DFT results

PET-OMat-S (machine-learned potential) run on SnSi5Ge6 (Cm), neutral silicon vacancy (site 2 of 5), 36-atom simulation cell, with respect to the elemental phases finished: energy of formation = 2.58 eV
GGA-PBEsol run on SnCSi(11-20) (P3m1), 7.3-Å-thick slab finished: E_vac − E_VBM = 4.79 eV
r²SCAN run on GaBN2(11-20) (P3m1), 4.3-Å-thick slab finished: nearest-neighbor distance averaged over all atoms = 1.583 Å, slab thickness between the outermost nuclei = 3.107 Å, shortest interatomic contact = 1.423 Å
r²SCAN run on La3AgSiS7 (P6_3) finished: computed electronic band gap = 2.26 eV
r²SCAN+rVV10 run on titanium oxide (TiO2) (I4/mmm) finished: computed electronic band gap = 1.97 eV; vs measured: TiO2 (TiO2(B)): band gap 3.0 eV (n-type)
DFT-LDA run on tungsten molybdenum sulfide (WMo3S8) (P-6m2), bromine at the sulfur position (site 4 of 4), 1 in every 24 substituted finished: computed E_LUMO − E_HOMO = 0.000 eV
PET-OMAD-S (machine-learned potential) run on LiZnPTeSe3 (P1) finished: volume = 25.7 Å³/atom
DFT-LDA run on GaAlAsSb (Pmm2), germanium at the antimony position, -3% (001) epitaxial strain ({001} in tetragonal indexing), dopant fraction 1/8 (remark: doubtful: it includes the strain energy of another functional's geometry) finished: ΔE_sub = 0.66 eV
GLLB-SC run on Ge2SeTe (P2_1/m) finished: hole conductivity effective mass (directional harmonic mean) = 0.141 m_0
MACE-MPA-0 (machine-learned potential) run on NbSiC2 (Cm) (remark: doubtful: the cell and its end members may not have kept one structure) finished: mixing enthalpy with respect to P63mc SiC and P63mc NbC = 388.3 meV atom⁻¹
GGA-PBE run on MgZn2S2Se(100) (I-4m2), 6.0-Å-thick slab finished: E_vac − E_CBM = 3.59 eV
GGA-PBE run on indium gallium aluminum phosphide (InGa2Al3P6) (Cm) finished: static relative permittivity = 11.8
DFT-LDA run on inverse spinel Mg2SnO4 (Imma), Al substituting for Mg (4-fold site), 1 in 8 finished: computed maximum gap around the Fermi energy = 1.796 eV, computed E_LUMO − E_HOMO = 0.000 eV
PBE+D3(BJ) run on HfTiS2Se2 (Pm), phosphorus at the sulfur position (next to 2 Hf and 1 Ti), 1 in every 8 substituted finished: lattice parameter along the a axis = 5.778 Å, lattice constant b = 3.543 Å, c-axis lattice parameter = 6.146 Å, average bond length at the dopant site (3 nearest neighbors) = 2.488 Å, ΔV_atom/V_atom = -1.401 %
DFT-LDA run on Li12Cl9I2Br (C2/m) finished: hole conductivity effective mass (directional harmonic mean) = 0.590 m_0, mixing enthalpy with respect to R-3m Li4Cl3Br and R-3m Li4Cl3I = 1.819 meV atom⁻¹
GGA-PBEsol run on titanium sulfide (TiS) (P6_3/mmc), (10-10)-oriented surface, 5.6-Å-thick slab finished: electronic density of states near the Fermi level (within about 0.2 eV) = 0.653 states/eV per atom
r²SCAN run on Zr2Al intermetallic (I4/mcm), (101)-oriented surface, 4.2-Å-thick slab finished: electronic density of states near the Fermi level (within about 0.2 eV) = 1.247 states/eV per atom
r²SCAN+rVV10 run on Sb8Te5S7 (Pm) finished: hole conductivity effective mass (directional harmonic mean) = 0.439 m_0
DFT-LDA run on W2Se3S (Cm), 2D sheet, 1-layer finished: E_vac − E_CBM = 3.97 eV
DFT-LDA run on ScInSiGeO7 (P1) finished: heat of formation = -2.69 eV atom⁻¹
PW91 run on Pd2Ni3 intermetallic, film with its surfaces parallel to the (100) planes, approximately 7 Å thick, {211} in cubic notation, with gold replacing the outermost palladium finished: electronic density of states near the Fermi level (within about 0.2 eV) = 1.655 states/eV per atom, spin polarization P close to the Fermi level = -77.91 %, maximum site-projected spin moment = 0.701 Bohr magnetons
r²SCAN run on vanadium molybdenum nitride (VMoN2) (P-6m2) (remark: doubtful: it includes the strain energy of another functional's geometry) finished: heat of formation = -0.86 eV atom⁻¹
r²SCAN+rVV10 run on niobium vanadium oxide (NbV3O8) (Cmmm), neutral oxygen vacancy (site 3 of 3), supercell size: 24 atoms finished: electronic density of states near the Fermi level (within about 0.4 eV) = 0.274 states/eV per atom, spin polarization P close to the Fermi level = 99.62 %, net magnetic moment of the simulation cell (spin only) = 10 Bohr magnetons, maximum site-projected spin moment = 1.358 Bohr magnetons
GGA-PBEsol run on hafnium tin oxide (HfSnO4) (Cmmm), tantalum at the hafnium position, -0.8% (010) epitaxial strain ({110} in tetragonal indexing), dopant fraction 1/4 finished: lattice parameter along the a axis = 6.720 Å, lattice constant b = 6.842 Å, c-axis lattice parameter = 3.169 Å, average bond length at the dopant site (6 nearest neighbors) = 2.006 Å, ΔV_atom/V_atom = -0.228 %
EAM (force field) run on PtAu3 intermetallic (C2/m) finished: volume = 17.4 Å³/atom
r²SCAN run on GaAlPN (Pmm2), neutral Al interstitial, 32-atom cell, from the pure elements (remark: doubtful: it includes the strain energy of another functional's geometry) finished: energy of formation = 2.54 eV
HSE run on stishovite (SiO2) (P42/mnm), (110) surface, 12.0 Å film finished: computed minimum vertical band gap = 5.632 eV; vs measured: bulk SiO2 (P42/mnm): optical gap 8.75 eV (single crystal, 290 K, optical absorption threshold)
r²SCAN run on tantalum niobium carbide (TaNbC2) (P4/mmm), (110)-oriented surface, 6.6-Å-thick slab (remark: doubtful) finished: electronic density of states near the Fermi level (within about 0.2 eV) = 0.370 states/eV per atom
DFT-LDA run on cubic vacancy-ordered double perovskite Rb2SnI6 finished: heat of formation = -1.23 eV atom⁻¹
GGA-PBEsol run on cubic GaSb(110), 10.8-Å-thick slab finished: E_vac − E_VBM = 4.51 eV; vs measured: ionisation energy 4.91 eV ((110) face)
PBE+D3 run on CaBe2AsP (C2/m) finished: electron effective mass m* = 0.45 m_0
GGA-PBE run on HfZrS3O (Amm2), fluorine at the oxygen position, 1 in every 4 substituted finished: lattice parameter along the a axis = 3.563 Å, lattice constant b = 8.679 Å, c-axis lattice parameter = 7.777 Å, average bond length at the dopant site (3 nearest neighbors) = 2.359 Å, ΔV_atom/V_atom = 1.398 %